Computed values

At the r²SCAN level, Ba2Bi2O5 in Pnma shows a volume per atom of 21.5 Å3/atom.

At the r2SCAN+rVV10 level, ordered CdSn0.5Ge0.5N2 in Pmn21, orthorhombic shows a volume per atom of 14.2 Å3/atom.

At the HSE level, TaAsO4 in Pna21, orthorhombic shows a volume per atom of 13.3 Å3/atom.

At the r²SCAN level, Ca3Au2C16 (calcium gold carbide) in P6/mmm, hexagonal shows a volume per atom of 12.6 Å3/atom.

According to r²SCAN, the Fe-Ru-Rh compound Fe6RuRh in Pmma, orthorhombic has a volume per atom of 12.3 Å3/atom.

According to r²SCAN, Ba2Ti3O8 in C2/m has a volume per atom of 14.4 Å3/atom.

At the r2SCAN+rVV10 level, HfI2Cl2 in Cmmm, orthorhombic shows a volume per atom of 32.8 Å3/atom.

According to r2SCAN+rVV10, HoErFeB6 (holmium erbium iron boride) in Pbam, orthorhombic has a volume per atom of 10.0 Å3/atom.

At the r²SCAN level, Lu3Mg2Ga2TaO12 in I41/a, tetragonal shows a volume per atom of 11.8 Å3/atom.

In the lab, BiFeO3 (R3c) shows a volume of 12.47 Å³/atom (295 K, diffraction). According to r2SCAN+U, rhombohedral BiFeO3 in R3c, rhombohedral has a volume per atom of 12.5 Å3/atom.

According to r²SCAN, Ni3As (nickel arsenide) in Cmcm, orthorhombic has a volume per atom of 11.8 Å3/atom.

At the r²SCAN level, Th2Rh12As7 (thorium rhodium arsenide) in P-3, trigonal shows a volume per atom of 16.1 Å3/atom.

At the r²SCAN level, Sc7Ta8N16 (scandium tantalum nitride) in R-3m, rhombohedral shows a volume per atom of 11.1 Å3/atom.

When GeTe (Fm-3m) is measured, the volume is 27.27 Å³/atom (diffraction). According to r2SCAN+D4, alpha-GeTe in R3m, rhombohedral has a volume per atom of 28.0 Å3/atom.

At the r²SCAN level, PdSi9 (palladium silicide) in R-3m, rhombohedral shows a volume per atom of 19.6 Å3/atom.

According to r²SCAN, the Er-Ir-Al compound ErIr2Al3 in P6/mmm, hexagonal has a volume per atom of 16.9 Å3/atom.

At the r2SCAN+rVV10 level, Mg7AlSbTe7 in Pmm2, orthorhombic shows a volume per atom of 32.8 Å3/atom.

According to r²SCAN, NaSr4Ca10B5N15 in P4/m has a volume per atom of 15.5 Å3/atom.

According to r²SCAN, Mn2GaC (manganese gallium carbide) in R-3m, rhombohedral has a volume per atom of 11.3 Å3/atom.

At the HSEsol level, CaSiAs2 in I-42d, tetragonal shows a volume per atom of 23.5 Å3/atom.

Experimentally, Fe3Ga (Pm-3m) has a volume of 12.45 Å³/atom (diffraction). At the r²SCAN level, L12 Fe3Ga in Pm-3m shows a volume per atom of 12.1 Å3/atom.

At the r2SCAN+rVV10 level, CsCu3Ge4Si3S12 in P-43n, cubic shows a volume per atom of 21.1 Å3/atom.

According to r²SCAN, Zr7Rh3B16 in R-3m has a volume per atom of 10.5 Å3/atom.

At the r2SCAN+rVV10 level, SiTe2 in R3, rhombohedral shows a volume per atom of 36.6 Å3/atom.